When the Al-Au compound AlAu3 (Pm-3m) is calculated with PET-OMat-S (machine-learned potential), the cell volume per atom is 17 Å3/atom. We ran HSE06+D3(BJ) on SnPt2S2Se4 (C2/m) and found that its cell volume per atom is 20 Å3/atom. We ran optB86b-vdW on skippenite (Bi2Se2Te) (R-3m) and found that its cell volume per atom is 31 Å3/atom. When it is measured, the volume is 29.43 Å³/atom (diffraction). We ran optB88-vdW on NbOFBr2 (C2) and found that its cell volume per atom is 22 Å3/atom. We ran DFT-PBEsol on TiRhSi (titanium rhodium silicide) (Pnma) and found that its cell volume per atom is 14 Å3/atom. We ran HSEsol on the Hf-Mo-Pt compound Hf2Mo3Pt (R-3m) and found that its cell volume per atom is 17 Å3/atom. We ran PBEsol+D3(BJ) on Ga5PAs4 (I-4m2) and found that its cell volume per atom is 22 Å3/atom. When Cd3Hg2SeTe4 (R3m) is calculated with Stillinger-Weber (force field), the cell volume per atom is 33 Å3/atom.